Benchmark for CdI2-type HfTe2

Lattice constant a: calculated: vdW-DF-cx 3.891 Å; vdW-DF2 4.153 Å; revPBE+D3 3.854 Å; r²SCAN0 4.014 Å; DFT (PBE) 3.976 Å; vdW-DF3-opt2 3.922 Å; DFT (PBEsol) 3.877 Å; r²SCAN+D4 3.992 Å; LAK 4.075 Å; r2SCAN meta-GGA 4.003 Å; PBE0 4.002 Å; r²SCAN+D3 3.977 Å; PBE+D3 3.891 Å; DFT-LDA 3.836 Å | expt.: 3.951 Å
Lattice constant c: calculated: vdW-DF3-opt2 6.655 Å; r2SCAN meta-GGA 6.999 Å; MS2 6.821 Å; AM05 6.884 Å; PBE0 7.155 Å; HSE06+D3 6.44 Å; SCAN 6.933 Å; DFT (PBE) 7.22 Å; DFT-LDA 6.51 Å; r²SCAN0 7.015 Å; revPBE+D3 6.476 Å; BEEF-vdW 7.027 Å; DFT (PBEsol) 6.635 Å; rVV10 6.758 Å | expt.: 6.66 Å (hexagonal); 6.659 Å (CdI2 type); 6.69 Å (1T); 6.658 Å